DFT results

Experimentally, Sb (R-3m) has a volume of 30.20 Å³/atom (diffraction). When A7 elemental antimony is calculated with PET-MAD-S 1.6 (machine-learned potential), the average volume per atom is 31.7 Å³/atom.
When SiSn [P-6m2] is calculated with TPSS, the average volume per atom is 27.6 Å³/atom.
We ran PET-OMAD-S (machine-learned potential) on SrSb [P-62m] and found that its average volume per atom is 36.1 Å³/atom.
In experiments on unstrained AlAs (F-43m), the volume is 22.67 Å³/atom (diffraction). We ran GFN1-xTB (tight binding) on aluminium arsenide (-0.8% biaxial strain in the (111) plane) and found that its average volume per atom is 21.5 Å³/atom.
When β-lithium aluminide [Fd-3m] is calculated with AM05, the average volume per atom is 15.8 Å³/atom.
When K2CdCl4 [I4/mmm] is calculated with vdW-DF2, the average volume per atom is 32.4 Å³/atom.
Measurements on unstrained Li3As (P63/mmc) find a volume of 16.27 Å³/atom (diffraction). When trilithium arsenide [P63/mmc] (+1% uniaxial strain along [0001]) is calculated with PBEsol+D3(BJ), the average volume per atom is 14.7 Å³/atom.
When Ba2ZnWO6 (Fm-3m) at ambient pressure is measured, the volume is 13.37 Å³/atom (diffraction). We ran PBEsol on barium zinc tungstate [Fm-3m] (at 2 GPa) and found that its average volume per atom is 13.1 Å³/atom.
We ran PBEsol on TiTaNb2 [P4mm] and found that its average volume per atom is 17.2 Å³/atom.
Experimentally, NiAl (Pm-3m) has a volume of 11.96 Å³/atom (diffraction). We ran PBE on nickel monoaluminide [P-6m2] and found that its average volume per atom is 12.6 Å³/atom.
When Nb2AlC MAX phase [P63/mmc] is calculated with PET-OMAD-S (machine-learned potential), the average volume per atom is 14.3 Å³/atom.
We ran PET-OMat-S (machine-learned potential) on RhCuAl2 [Fm-3m] and found that its average volume per atom is 13.5 Å³/atom.
When PtGa2 (Fm-3m) is measured, the volume is 17.21 Å³/atom (diffraction). When fluorite-type PtGa2 is calculated with LDA, the average volume per atom is 17.1 Å³/atom.
We ran PET-OMAD-S (machine-learned potential) on YLu2B6 [R-3m] and found that its average volume per atom is 11.2 Å³/atom.
When ReO3 (Pm-3m) is measured, the volume is 13.02 Å³/atom (diffraction). We ran revPBE on cubic ReO3 [Pm-3m] and found that its average volume per atom is 13.6 Å³/atom.
Measurements on SiC (P63mc) find a volume of 10.34 Å³/atom (diffraction). When wurtzite carborundum is calculated with PBE, the average volume per atom is 10.5 Å³/atom.
When Al3PAs2 [P3m1] (+1% biaxial strain in the (10-10) plane) is calculated with PBEsol, the average volume per atom is 22.4 Å³/atom.
We ran PBEsol on YCo2Si2 [I4/mmm] and found that its average volume per atom is 14.2 Å³/atom.
We ran LDA on Al2PSb [P-4m2] (+2.4% uniaxial strain along [110]) and found that its average volume per atom is 24.1 Å³/atom.
In experiments on unstrained PbS (Fm-3m), the volume is 25.98 Å³/atom (200 K, diffraction). When rocksalt lead sulphide (+2.4% biaxial strain in the (001) plane) is calculated with PBEsol, the average volume per atom is 26.8 Å³/atom.
We ran EAM (force field) on TaMo2 [I4/mmm] and found that its average volume per atom is 16.3 Å³/atom.
In the lab, unstrained Cs2SnCl6 (Fm-3m) shows a volume of 30.97 Å³/atom (diffraction). We ran PBEsol on vacancy-ordered double perovskite cesium hexachlorostannate(IV) (+0.5% biaxial strain in the (001) plane) and found that its average volume per atom is 30.9 Å³/atom.
As measured, Pd (Fm-3m) at ambient pressure has a volume of 14.75 Å³/atom (diffraction). When palladium (at 4 GPa) is calculated with AM05, the average volume per atom is 14.3 Å³/atom.
Experiment gives unstrained GeTe (Fm-3m) a volume of 26.81 Å³/atom (diffraction). We ran r²SCAN on α-GeTe [R3m] (+3% biaxial strain in the (11-20) plane) and found that its average volume per atom is 29.0 Å³/atom.